Calculated properties

Q: What does PBE give for Gd₂O₂Te in I4/mmm, no. 139?
A: The V/N is 20.1 Å³ per atom.
Experiment gives it a volume of 19.67 Å³/atom (diffraction).

Q: What does RPBE give for a sheet of ZrSnSe4?
A: The density of states within about 0.2 eV of the Fermi energy is 0.228 states/eV per atom.

Q: What does r2SCAN+rVV10 give for Mo₂ReS₆ in P3m1, no. 156 (P = 1 GPa)?
A: The density of states within about 0.2 eV of the Fermi energy is 0.268 states/eV per atom and the spin polarization P close to the Fermi level is 61.64 %.

Task: estimate the PBE result for Ge₅SnN₈ in Pm, no. 6.
Answer: V/N 13.4 Å³ per atom